Mn2ThO6 (P-31m) by derived from a Pourbaix diagram (r2SCAN+U, with tabulated energies of ions and oxides) -> maximum Pourbaix decomposition energy per Mn atom at pH 14 from 0.6 to 1.5 V 0.51 eV
Hg2Mn3O8 (C2/m) by derived from a Pourbaix diagram (r2SCAN+U, with tabulated energies of ions and oxides) -> maximum Pourbaix decomposition energy per Mn atom at pH 14 from 0.6 to 1.5 V 0.89 eV